Simulation summary

AlCl6Fr2Na [Fm-3m], (110) slab, film thickness 7.3 Å; sX-LDA; electron affinity (EA) 2.75 eV
TiPtTe4 [P-3m1], Bi substituting for Pt, 1 in 4; r2SCAN; DOS near EF (about ±0.4 eV) 0.476 states/eV per atom
Co5CuAl6 [Cmmm], neutral Co vacancy (site 2 of 3), 36-atom cell; LDA; DOS near EF (about ±0.4 eV) 0.529 states/eV per atom; net magnetic moment of the simulation cell (spin only) 0.002 μ_B; largest on-site spin moment 0.001 μ_B
calcium orthostannate [Pbam], Sr-on-Ca substitution (SrCa), substitution level 1/8; r2SCAN; calculated widest band gap in the vicinity of the Fermi level 3.452 eV; calculated electronic gap between occupied and empty levels 3.452 eV [measured: undoped Ca2SnO4 (Pbam): band gap 5.05 eV]
Hg3ZnS4 [Cm], (010) surface, 6.1 Å film; PBEsol; electron affinity (EA) 4.51 eV
Hf2S4Te2Zr [C2/m]; rev-vdW-DF2 (remark: doubtful: it includes the strain energy of another functional's geometry); enthalpy of formation -1.43 eV atom⁻¹
Ag2CuY3 [P4/mmm]; PBEsol; bulk modulus K 76 GPa
CHfTi2 [Cmmm], (100) slab, film thickness 11.4 Å; r2SCAN; DOS near EF (about ±0.2 eV) 0.942 states/eV per atom
CMo2N3Nb2 [P2/m]; r2SCAN; length of lattice vector a 5.104 Å; b 2.945 Å; c 5.518 Å; density ρ 8.643 g/cm3; average nearest-neighbor distance 2.178 Å; β angle of the conventional unit cell 90.44 °
rock-salt InN [Fm-3m], Mg substituting for In, 12.5% Mg; SCAN; calculated widest band gap in the vicinity of the Fermi level 0.477 eV; calculated electronic gap between occupied and empty levels 0.000 eV [measured: undoped InN (P63mc): band gap 0.7 eV (photoluminescence)]
Mo2Ta3W, thin film exposing the (100) face, ~9 Å thick, indexed on the ordered crystal's axes, outermost Mo replaced by Nb; PBEsol (remark: doubtful); DOS near EF (about ±0.2 eV) 0.935 states/eV per atom
CaRb2Se4Sn2 [C2/m]; HSE06; calculated band gap 1.20 eV
NbRu2Ta3W2 [Pmm2]; r2SCAN+SOC; DOS near EF (about ±0.4 eV) 0.479 states/eV per atom
Mg3MnN3 [Cmcm]; PBEsol; largest on-site spin moment 1.506 μ_B
Ti4C2SbP [P-6m2], (11-20) surface, 4.8 Å film; r2SCAN; average nearest-neighbor distance 2.187 Å; slab thickness d between the centres of the outermost atoms 4.082 Å; shortest interatomic distance d_min 1.993 Å
Ba2Sn3Zn6 [P31m], neutral Zn vacancy (VZn) (7-fold site), 33-atom host supercell; PBEsol (remark: doubtful: the average over energy may be far from the value at the Fermi level itself, and can even change the other way); DOS near EF (about ±0.4 eV) 0.353 states/eV per atom
As3Bi5Te6 [Pm]; HSE06; calculated band gap 0.00 eV
Co4Ni3 [Immm], (100) slab, film thickness 3.6 Å; PBEsol; DOS near EF (about ±0.2 eV) 1.368 states/eV per atom; degree of spin polarisation around EF -73.28 %; largest on-site spin moment 1.889 μ_B
Co7Nb2 [C2/m], (001) slab, film thickness 11.7 Å; HSE03 (remark: doubtful: the cells may be in different spin or electronic states, so their differences needn't come from the stated change); E_vac − EF 4.60 eV
IrSiSr [P4/nmm], (100) slab, film thickness 8.2 Å; MACE-MPA-0 (machine-learned potential); surface energy γ 0.96 J/m²
HfMgO7Ti2 [C2], neutral Hf-on-Ti antisite (HfTi), 33-atom host supercell; HSE06; calculated widest band gap in the vicinity of the Fermi level 5.466 eV; calculated electronic gap between occupied and empty levels 5.466 eV
CaO6Y2Zr [R3], Ti-on-Y substitution (TiY) (site 2 of 2), substitution level 1/8; r2SCAN; length of lattice vector a 5.687 Å; c 14.75 Å; average bond length at the dopant site (6 nearest neighbors) 2.121 Å; relative variation of the volume per atom -2.020 %
Co4FeGa3 [P4/mmm], Cu-on-Fe substitution (CuFe), substitution level 1/4; PBEsol; ΔE_sub 0.56 eV
Al3Hf4 [Cmmm], neutral Hf vacancy (VHf) (15-fold site), 28-atom host supercell, Al-rich regime; LAK (remark: doubtful: it includes the strain energy of another functional's geometry); ΔEf 3.54 eV